Calculated properties

PBEsol predicts that tetragonal AlAs2Ga2P (space group I-4m2, tetragonal) (ε_biax = +1.6% in the (001) plane) has a calculated smallest direct gap of 1.050 eV.
HSE06 predicts that CdZnSi2As4 (space group I-4) (-1% biaxial strain in the (100) plane) has a calculated smallest direct gap of 1.709 eV, an energy relative to the unstrained structure of 1.643 meV per atom and a ⟨σ∥⟩ (tension positive) of -1.166 GPa.
rMS-RPBEl gives orthorhombic titanium orthosilicate (space group Pnc2, orthorhombic) a calculated smallest direct gap of 2.945 eV.
GW (G0W0@r2SCAN) predicts that wurtzite BP (space group P63mc) (-2.4% uniaxial strain along [0001]) has a calculated smallest direct gap of 3.589 eV. Experiment gives BP (F-43m) a smallest direct gap of 4.25 eV (film, photo- and electroreflectance).
HISS+SOC gives orthorhombic AgO2Rb3 (space group Ibam, orthorhombic) a calculated smallest direct gap of 3.483 eV.
r2SCAN+D3(BJ)-ATM gives tetragonal AlCuIn4S8 (space group P-42m, tetragonal) (at the lattice parameters of CuIn4AlSe8) a calculated smallest direct gap of 0.636 eV.
r²SCAN gives monoclinic AsSb3Sn4Sr2 (space group Cm, monoclinic) a calculated smallest direct gap of 0.331 eV.
mTASK predicts that rhombohedral AlAuS2 (space group R-3m, rhombohedral) has a calculated smallest direct gap of 3.466 eV.